At the DFT-PBEsol level, a Mg₃Pd₂In(110) slab (space group P4/mmm) (film 4.4 angstroms in thickness) shows a work function Φ of 3.91 eV.

At the mBEEF level, a (110) film of Sc5GeS4 (about 12 Å thick ({210} on the underlying cubic axes)) shows a work function Φ of 2.70 eV.

At the DFT-HSE06 level, a Ti₄CuSi₄(010) slab (space group C2/m) (film 7.2 angstroms in thickness) shows a work function Φ of 4.15 eV.

According to PET-OMat-S (machine-learned potential), Ag at the Cu position (AgCu) (site 3 of 3) in PdCu₆ (space group R3̄m) (1 out of 24) has a substitution energy E_sub of 0.22 eV.

At the GAM level, Pb at the Ga position (PbGa) (2-fold site) in ScNiGa₄ (space group P2₁/m) (1 out of 16) shows a density of electronic states g(E) within roughly 0.4 eV on either side of the Fermi level of 0.334 states/eV per atom.

According to PBEsol+SOC, Gd at the Y position (Gd_Y) in scheelite-type yttrium orthovanadate (1 out of 4) has a total spin moment per cell of 6.954 μ_B, a highest spin moment of any atom of 6.742 μ_B and a largest magnitude of the atomic orbital moment μL of 0.014 μ_B.

At the DFT-r2SCAN level, Zr at the Ag position (ZrAg) in chalcopyrite silver indium sulfide (space group I4̄2d) (1 out of 10) (remark: doubtful: the moment doesn't fit the electron count, so bands are partly filled on this k-mesh) shows a total spin moment per cell of 2.037 μ_B and a highest spin moment of any atom of 0.892 μ_B.

According to DFT-r2SCAN, Hf at the W position (HfW) in orthorhombic tungsten trioxide (space group Pbcn) (1 out of 8) (remark: doubtful: the k-mesh, or the interpolation on it, may be too coarse) has a total spin moment per cell of 1.999 μ_B and a highest spin moment of any atom of 0.156 μ_B.

According to DFT-PBEsol, the (010) surface of α-Rb2Te (space group Pnma) (8.2 Å film) has a valence band maximum below the vacuum level of 3.38 eV. Experimentally, Rb2Te (phase not stated) has an ionisation energy of 3.7 eV (photoemission threshold).

At the DFT-PBEsol level, the (110) surface of ZrAuZn2 (space group F-43m) (4.5 Å film) shows an E_surf of 1.33 J/m^2.

At the vdW-DF3-opt2 level, TaAu₅ (space group P6̄2m) shows a density of electronic states g(E) within roughly 0.2 eV on either side of the Fermi level of 0.385 states/eV per atom.

According to PET-OMat-S (machine-learned potential), AuAg₂In (space group P3̄m1) has a B0 of 76 GPa.

At the DFT-r2SCAN level, Ir₂Rh (space group P3̄m1) shows an average volume per atom of 14.0 A^3/atom.

According to DFT-r2SCAN, a sheet of TiTe5 (space group Cmcm) (1 layer) (remark: doubtful: it includes the strain energy of another functional's geometry) has a formation energy of -0.39 eV/atom.

According to DFT-r2SCAN, the (100) surface of MoB (space group I41/amd) (7.8 Å film) has an E_surf of 3.82 J/m^2.

At the DFT-HSE06 level, a neutral vacant Li site (VLi) in half-Heusler lithium magnesium nitride (48 atoms/cell) shows a calculated maximum bandgap in the neighbourhood of the Fermi energy of 3.554 eV and a calculated highest occupied to lowest unoccupied eigenvalue gap of 0.000 eV. Experimentally, undoped LiMgN (alloy, Fm-3m) has a band gap of 3.2 eV (photoacoustic spectroscopy).